| formula | symmetry | case | method | remark | result | experiment |
|---|---|---|---|---|---|---|
| Al₃Bi₂SbO₆ | C2/m | - | TM | - | formation energy -2.01 eV/atom | - |
| LaLu₂F₃At₆ | Cm | - | HSE06+D3(BJ) | - | formation energy -2.50 eV/atom | - |
| MoPt₂Co | P4/mmm | - | EAM (force field) | - | lowest optical phonon at the zone centre (negative if imaginary) 73.77 cm⁻¹ | - |
| GaNbO4 | P21212 | on the lattice of AlNbO4 | DFT-LDA | - | computed band gap 1.94 eV | - |
| D022 VPd3 | I4/mmm | +2% biaxial strain in the (001) plane, other dimensions held | HISS | - | density of states within about 0.2 eV of the Fermi level 0.263 states/eV per atom; spin polarisation near the Fermi level -31.95 %; largest spin moment on one atom 2.497 μB | - |
| RbGaGeCl₆ | P312 | - | DFT-LDA | - | computed band gap 2.64 eV | - |
| Ca₂PtAu | Fm3̄m | - | HSE06 hybrid DFT | - | density of states within about 0.2 eV of the Fermi level 0.328 states/eV per atom; mean Fermi velocity 9.292 10⁵ m/s | - |
| CoMn | Pm3̄m | - | r²SCAN+rVV10 | - | density of states within about 0.4 eV of the Fermi level 0.776 states/eV per atom; spin polarisation near the Fermi level 68.48 %; largest spin moment on one atom 3.081 μB | - |
| Sn₂PtSSe₅ | P3m1 | pressurized to 2 GPa | rVV10 | - | lowest optical phonon at the zone centre (negative if imaginary) 28.19 cm⁻¹ | - |
| Zn₄SSe₂Te | Cmmm | - | SevenNet-l3i5 (machine-learned potential) | - | shear modulus (Hill average) 26.26 GPa; Young's modulus (Hill average) 69.88 GPa; Poisson's ratio (Hill average) 0.331; longitudinal speed of sound in a polycrystal 4.126 km/s; transverse speed of sound in a polycrystal 2.076 km/s; elastic Debye temperature 256.5 K | - |
| At₂I | C2 | - | r²SCAN+D3(BJ) | - | lowest optical phonon at the zone centre (negative if imaginary) 14.99 cm⁻¹ | - |
| ZnV₂O₆ | Amm2 | pressurized to 8 GPa | PBEsol+U | - | computed smallest direct gap 2.324 eV | ZnV2O6 (C2/m) at ambient pressure: smallest direct gap 2.6 eV (powder, diffuse reflectance) |
| AgMnInS₃ | P1 | (001) plane strained biaxially by +2% | SevenNet-l3i5 (machine-learned potential) | - | highest zone-centre vibration of the computed cell 300.8 cm⁻¹; energy relative to the unstrained cell 4.601 meV/atom; mean in-plane stress, positive in tension 1.540 GPa | - |
| LuAgS₂ | C2 | - | r2SCAN meta-GGA | without LO-TO splitting | highest zone-center phonon frequency 299 cm-1 | - |
| Al₃NP₂ | P6₃mc | pressurized to 5 GPa | HSE06 hybrid DFT | - | volume 16.1 Å³/atom | - |
| GaAlO₃ | Cm | - | DFT-LDA | doubtful: it includes the strain energy of another functional's geometry | formation energy -2.73 eV/atom | - |
| Cu₃Si | P4/mmm | - | r2SCAN meta-GGA | - | formation energy 0.08 eV/atom | Cu3Si (phase not stated): formation enthalpy -13.6 kJ/mol |
| NaGaSe₂O₈ | C2/m | at the lattice parameters of AgGaSe₂O₈ | DFT (PBEsol) | - | static dielectric constant 9.2 | - |
| NiLi₇ | Fm3̄m | at the lattice parameters of NiAg₇ | HSE06 hybrid DFT | - | spin polarisation near the Fermi level -18.46 %; largest spin moment on one atom 0.891 μB | - |
| LaCoP | I4₁md | +1.6% biaxial strain parallel to (001), zero out-of-plane strain | r²SCAN+SOC | - | density of states within about 0.2 eV of the Fermi level 1.038 states/eV per atom; energy relative to the unstrained cell 7.654 meV/atom; mean in-plane stress, positive in tension 3.869 GPa | - |
| LiYTe2 | I41/amd | - | WC | - | volume 27.9 Å³/atom | - |
| Ca₂NiPtIn₄ | Amm2 | - | PBEsol+DMFT | - | largest lasting moment of a d shell in the paramagnet 0.037 μB; largest instantaneous moment of a d shell 0.938 μB; mass enhancement of the quasiparticles 1.056 | - |
| HfPd₃ | Pm3̄m | - | DFT (PBEsol) | without LO-TO splitting | highest zone-center phonon frequency 206 cm-1 | - |
| Ba₂ZrTiN₄ | P4mm | (001) plane strained biaxially by -1.2% | DFT-LDA | - | energy relative to the unstrained cell 3.313 meV/atom; mean in-plane stress, positive in tension -2.732 GPa | - |